Computed values

[HSE06+D3(BJ)] V2TiReS8 (space group Pmm2, no. 25), Pmm2 order with 57% unlike pairs: calculated energy band gap = 0.00 eV
[HSE06 hybrid DFT] Fe2TlSe2 (space group I4/mmm, no. 139): calculated energy band gap = 0.00 eV
[HSE06 hybrid DFT] A15 Mo3Ge: calculated energy band gap = 0.00 eV; vs observed: band gap 0 eV (a metal, no gap)
[r2SCAN+rVV10] SrFeN2 (space group Cmce, no. 64), +0.75% biaxial strain in the (100) plane: calculated energy band gap = 0.00 eV